Simulation summary

At the PBE+D3 level, Na3SbSeS3 (space group No. 160) (-2.25% biaxial strain in the (0001) plane, other dimensions held) shows an electron effective mass of 0.79 m_e.
At the LAK level, MnCoSn2 (space group No. 225) (remark: not the ground state) shows a density of states within about 0.2 eV of the Fermi level of 1.035 states/eV per atom, a mean Fermi velocity of 2.678 10⁵ m/s, a spin polarisation near the Fermi level of -57.40 % and a largest spin moment on one atom of 3.520 μB.
According to DFT-PBE, TaNbCN (space group No. 8) (-1.2% uniaxial strain along [100]) has a density of states within about 0.2 eV of the Fermi level of 0.518 states/eV per atom, a mean Fermi velocity of 3.382 10⁵ m/s, an energy relative to the unstrained cell of 2.239 meV/atom and a uniaxial stress, positive in tension of -5.256 GPa.
According to MACE-MPA-0 (machine-learned potential), CdHg5Te6 (space group No. 5) (remark: without LO-TO splitting) has a highest zone-center phonon of 171 cm-1.
According to LAK, bcc titanium has a volume of 18.2 Å³/atom. Measurements on it find a volume of 17.68 Å³/atom (298 K, diffraction).
At the DFT-PBE level, Mn3Pt20P6 (space group No. 225) shows a lattice constant a of 12.16 Å.
According to DFT-PBEsol, a two-dimensional (2D) nanosheet of bismuth(III) iodide has an electron affinity of 3.92 eV.
At the DFT-PBEsol level, TiWSi (space group No. 156) shows a resistivity times mean free path, ρλ (in the basal plane) of 29.70 10⁻¹⁶ Ω m² and a resistivity times mean free path, ρλ (along c) of 36.80 10⁻¹⁶ Ω m².
At the WC level, magnesium metagermanate (space group No. 12) shows an electron effective mass of 0.34 m_e.
At the DFT-PBE level, Pb2ZnSeTe2 (space group No. 164) shows a lowest optical phonon at the zone centre (negative if imaginary) of -31.99 cm⁻¹.
At the DFT-PBEsol level, wurtzite AlSb (space group P63mc) (+0.8% biaxial strain in the (0001) plane) shows a volume of 29.7 Å³/atom. In experiments on unstrained AlSb (F-43m), the volume is 28.86 Å³/atom (diffraction).
According to DFT-PBE, Cd2Sc2InGaO8 (space group C2/m) (-1% biaxial strain in the (010) plane) has a volume of 13.2 Å³/atom.
At the DFT-r2SCAN level, ScYO3 (space group No. 161) (-2.25% uniaxial strain along [0001]) shows a hole mass (harmonic mean over directions) of 1.399 m_e, an energy relative to the unstrained cell of 3.368 meV/atom and a uniaxial stress, positive in tension of -3.435 GPa.
At the SevenNet-l3i5 (machine-learned potential) level, Rh3Cu3In2 (space group R-3m) (remark: without LO-TO splitting) shows a highest zone-center phonon of 186 cm-1.
At the Vashishta (force field) level, zinc-blende indium monophosphide (+1.5% biaxial strain in the (001) plane) (remark: without LO-TO splitting) shows a highest zone-center phonon of 310 cm-1. Experiment gives unstrained InP (zincblende, F-43m) a highest zone-centre phonon of 308.2 cm⁻¹ (4.2 K, quoted from earlier work).
According to DFT (LDA), a two-dimensional (2D) nanosheet of LiBiBr4 (+0.5% biaxial strain in its plane) has an electron affinity of 4.96 eV.